Computed values

According to DFT-LDA, PtPdSi (F-43m) has a formation energy of -0.70 eV per atom. At the DFT (PBEsol) level, K2Cs2OCl2 (I4/mmm) shows a formation energy of -1.63 eV per atom. At the DFT (PBEsol) level, CsTaN2 (I-42d) shows a formation energy of -1.00 eV per atom. At the TM level, CoMnP4 (P2/m) (remark: doubtful: it includes the strain energy of another functional's geometry) shows a formation energy of -0.55 eV per atom. At the DFT-LDA level, PbSn2Ge3Te6 (P1) (remark: doubtful: it includes the strain energy of another functional's geometry) shows a formation energy of -0.17 eV per atom. According to HSE06 hybrid DFT, Al4InIr5 (P4/mmm) (remark: doubtful: it includes the strain energy of another functional's geometry) has a formation energy of -0.99 eV per atom. According to HSE06 hybrid DFT, Al2ZnCoY (I4mm) has a formation energy of -0.28 eV per atom. According to r2SCAN meta-GGA, ZnTa2Ti3 (Cmmm) (remark: doubtful: the cells may differ in a second way, such as a distortion that only some of them made, so their differences needn't come from the stated change) has a formation energy of 0.01 eV per atom. At the rMS-RPBEl level, B2 CuPd (Pm-3m) shows a formation energy of -0.11 eV per atom. In experiments on it, the formation enthalpy is -25.3 kJ/mol. According to HSE06 hybrid DFT, BiSrBaAsO6 (R3) has a formation energy of -1.93 eV per atom. At the PET-MAD-S 1.6 (machine-learned potential) level, TaNbMo10 (C2/m) shows a formation energy of -0.06 eV per atom. At the r2SCAN meta-GGA level, GeSn5C2 (P3m1) shows a formation energy of 0.63 eV per atom. At the PET-OMat-S (machine-learned potential) level, SnCs2H6 (Fm-3m) shows a formation energy of -0.05 eV per atom. According to DFT-LDA, GeSbSe3 (R3m) has a formation energy of -0.21 eV per atom. At the r²SCAN+D3(BJ) level, GaAl4CuO8 (R3m) shows a formation energy of -2.71 eV per atom. According to DFT (PBEsol), AuIn3O6 (P-1) has a formation energy of -1.25 eV per atom. According to BLYP, ZnCd3O4 (Pm) has a formation energy of -1.29 eV per atom. At the DFT-LDA level, W2V2C3 (Imm2) (remark: doubtful: it includes the strain energy of another functional's geometry) shows a formation energy of -0.26 eV per atom. At the PBEsol+D3(BJ)+SOC level, Hg3Sb2BrCl (P1) (remark: doubtful: it includes the strain energy of another functional's geometry) shows a formation energy of -0.19 eV per atom. According to LAK, CuNiTiSi2 (I-4m2) (remark: doubtful: it includes the strain energy of another functional's geometry) has a formation energy of -0.40 eV per atom. At the r2SCAN meta-GGA level, CuPt5 (P4/mmm) shows a formation energy of -0.06 eV per atom. At the PET-OMat-S (machine-learned potential) level, Al3Ru4Ge (Pmmm) shows a formation energy of -0.56 eV per atom. At the PET-OMAD-S (machine-learned potential) level, Sn2Zn3Te5 (C2/m) shows a formation energy of -0.21 eV per atom. At the SCAN+rVV10 level, AlGa2BSb4 (P-42m) shows a formation energy of 0.08 eV per atom. At the r2SCAN meta-GGA level, MgHgS2 (Pmc21) shows a formation energy of -0.92 eV per atom. At the DFT (PBEsol) level, MgHg2SnTe4 (I-4) shows a formation energy of -0.23 eV per atom. At the rVV10 level, SnHfS2Te2 (P3m1) shows a formation energy of -0.70 eV per atom. According to HSE06 hybrid DFT, Ga2InAsSb2 (I-4m2) (remark: doubtful: it includes the strain energy of another functional's geometry) has a formation energy of -0.26 eV per atom. According to HSE06 hybrid DFT, PtK2S2 (Cmc21) has a formation energy of -1.07 eV per atom. At the r²SCAN+D3(BJ) level, Li2TeO3 (P321) shows a formation energy of -1.60 eV per atom. According to r²SCAN+D3(BJ), ScYLa2O6 (R3) has a formation energy of -3.75 eV per atom. At the SCAN level, NbHfCN (Pmma) shows a formation energy of -1.08 eV per atom.